{"formula": "rhombohedral GaAlS3", "sg": "R-3", "xc": "SevenNet-l3i5 (machine-learned potential)", "mean atomic volume [A^3/atom]": 18}
{"formula": "tetragonal TlInAs2", "sg": "P4/mmm", "xc": "PET-MAD-S 1.6 (machine-learned potential)", "mean atomic volume [A^3/atom]": 26}
{"formula": "CdMn2O4", "sg": "Fddd", "xc": "MACE-MPA-0 (machine-learned potential)", "remark": "doubtful", "mean atomic volume [A^3/atom]": 13}
{"formula": "LaZn2", "sg": "Imma", "case": "+0.8% biaxial strain in the (001) plane", "xc": "PET-OMAD-S (machine-learned potential)", "remark": "doubtful: it relaxed to a cell whose proportions differ from the given one's by over 8%", "mean atomic volume [A^3/atom]": 20, "experiment": "unstrained LaZn2 (Imma): volume 23.00 Å³/atom (diffraction)"}
{"formula": "monoclinic Ca2SiO4", "sg": "P21/c", "case": "-4.5% uniaxial strain parallel to [100]", "xc": "GGA-PBEsol", "mean atomic volume [A^3/atom]": 13, "experiment": "unstrained Ca2SiO4 (P21/c): volume 12.32 Å³/atom (diffraction)"}
{"formula": "B2 MgAg", "sg": "Pm-3m", "xc": "GGA-PBE", "mean atomic volume [A^3/atom]": 19, "experiment": "volume 18.00 Å³/atom (diffraction)"}
{"formula": "alpha-SnSe", "sg": "Pnma", "case": "-1.2% isotropic strain within the (100) plane", "xc": "LDA", "mean atomic volume [A^3/atom]": 25, "experiment": "unstrained SnSe (Fm-3m): volume 27.27 Å³/atom (diffraction)"}
{"formula": "monoclinic AgVOF4", "sg": "P21/c", "xc": "PBE+U", "mean atomic volume [A^3/atom]": 16}